Q: What does vdW-DF2 give for the (11-20) hexagonal Ti2PBi surface [P6_3/mmc, no. 194] (9.1 Å thick film) (remark: doubtful: it includes the strain energy of another functional's geometry)?
A: The E_surf is 1.1 J/m².

Q: What does PET-OMat-S+D3(BJ) (machine-learned potential) give for monoclinic BiSbSSe2 [P2/m, no. 10]?
A: The shear modulus (VRH average) is 18.68 GPa, the VRH Young's modulus is 47.86 GPa, the maximum zone-centre vibrational frequency of the computational cell is 228.2 cm⁻¹ and the Poisson's ratio (Hill) is 0.281.

Q: What does HSE06 give for monoclinic SrAl4O7 (strontium dialuminate) [C2/c, no. 15]?
A: The theoretical largest gap near EF is 5.546 eV and the theoretical gap between the highest occupied and lowest unoccupied levels is 5.546 eV.
When SrAl4O7 (C2/c) is measured, the optical gap is 5.11 eV (powder, doped with 15% Dy3+, combustion synthesis, UV absorption).

Task: estimate the HSE06 result for niobium at the silicon position (Nb_Si) (site 2 of 2) in pseudowollastonite-type strontium metasilicate (on 1 of 6 sublattice sites).
Answer: lattice parameter a 12.55 Å, unit cell dimension b 7.219 Å, cell length c 11.03 Å, average distance from the dopant site to its 4 nearest neighbors 1.910 Å and relative change in volume per atom 3.350 %

Task: estimate the r²SCAN result for orthorhombic Co2HfGe2 [Fmmm, no. 69].
Answer: electronic density of states near the Fermi level (within about 0.4 eV) 0.590 states/eV per atom

Task: estimate the PET-MAD-S 1.6 (machine-learned potential) result for monoclinic ordered Ba0.5Sr0.25Ca0.25S [P2/m, no. 10].
Answer: enthalpy of formation -2.5 eV/atom

Q: What does HISS give for rhombohedral In7AsSb6 [R3m, no. 160]?
A: The electronic density of states near the Fermi level (within about 0.4 eV) is 0.044 states/eV per atom.

Q: What does HSE06 give for a neutral vacancy on the oxygen sublattice (v_O) (site 3 of 5) in monoclinic Ba2VPO7 [Cm, no. 8] (33-atom host supercell)?
A: The average outward displacement of the defect's nearest neighbors is -0.142 Å and the maximum displacement of a host atom from its unrelaxed position is 0.142 Å.

Q: What does MEAM (force field) give for tetragonal PtCu4 [I4/m, no. 87] (remark: without LO-TO splitting)?
A: The ω_max(Γ) is 199 cm⁻¹.

Q: What does r²SCAN+rVV10 give for the (0 1 0) monoclinic W4Ni3 surface [Cm, no. 8] (6.6 Å thick film) (remark: doubtful: the cell's symmetry or starting geometry may have kept it from a lower structure)?
A: The electronic density of states near the Fermi level (within about 0.2 eV) is 1.090 states/eV per atom.

Task: estimate the LDA result for trigonal Na16SbSe15 [P3m1, no. 156] (remark: doubtful: the moment doesn't fit the electron count, so bands are partly filled on this k-mesh).
Answer: maximum site-projected spin moment 0.363 μB

Q: What does r²SCAN give for N substituting for C in C [P6/mmm] (1 in 36) (remark: doubtful: it includes the strain energy of another functional's geometry)?
A: The substitution energy E_sub is 1.0 eV.

Q: What does HSE06 give for the (0 0 1) orthorhombic Ti2VSi6 surface [C222, no. 21] (12.9 Å thick film)?
A: The electronic density of states near the Fermi level (within about 0.2 eV) is 0.415 states/eV per atom.

Task: estimate the HSE12s result for monoclinic PdAu2Sn6 [C2/m, no. 12].
Answer: theoretical Eg 0.0 eV

Task: estimate the LDA result for the (1 0 0) monoclinic LaBS3 surface [P2_1/m, no. 11] (15.1 Å thick film).
Answer: theoretical Eg 1.5 eV
Experiment gives bulk LaBS3 (Pna21) a band gap of 3.18 eV.

Q: What does rMS-RPBEl give for the (1 0 1) tetragonal Ti3Rh2Pd surface [P4/mmm, no. 123] (11.2 Å thick film)?
A: The WF is 3.8 eV.

Q: What does HSEsol give for hexagonal Ta4InC2As [P-6m2, no. 187]?
A: The electronic density of states near the Fermi level (within about 0.4 eV) is 0.318 states/eV per atom.

Q: What does r²SCAN give for antimony at the lead position (Sb_Pb) (site 1 of 4) in triclinic Pb7Se2Te5 [P-1, no. 2] (on 1 of 14 sublattice sites)?
A: The substitution energy E_sub is 1.7 eV.

Task: estimate the EAM (force field) result for the (11-20) trigonal Pt2PdNi3 surface [P3m1, no. 156] (8.0 Å thick film).
Answer: E_surf 2.1 J/m²

Q: What does OFR2 give for a neutral vacancy on the hafnium sublattice (V_Hf) in rhombohedral Ti2HfNb2C5 [R3m, no. 160] (40 atoms per supercell, pure elements as reference) (remark: doubtful: it includes the strain energy of another functional's geometry)?
A: The formation enthalpy is 7.6 eV.

Q: What does HSE06 give for the (11-20) rhombohedral RbPdF6 surface [R-3m, no. 166] (11.6 Å thick film) (remark: doubtful: the cells may be in different spin or electronic states, so their differences needn't come from the stated change)?
A: The electronic density of states near the Fermi level (within about 0.2 eV) is 0.442 states/eV per atom.

Task: estimate the r²SCAN result for a neutral Zr vacancy in Hf2Zr2C3 [P-1] (28-atom cell, from the pure elements).
Answer: formation enthalpy 5.6 eV

Q: What does HSE06 give for the (0 1 0) monoclinic ordered Mg0.75Zn0.25O surface [Cm, no. 8] (6.6 Å thick film)?
A: The E_surf is 1.3 J/m².

Q: What does MS1 give for the (0 1 0) orthorhombic Ag2In surface [Pnma, no. 62] (6.3 Å thick film) (remark: doubtful)?
A: The electronic density of states near the Fermi level (within about 0.2 eV) is 0.354 states/eV per atom.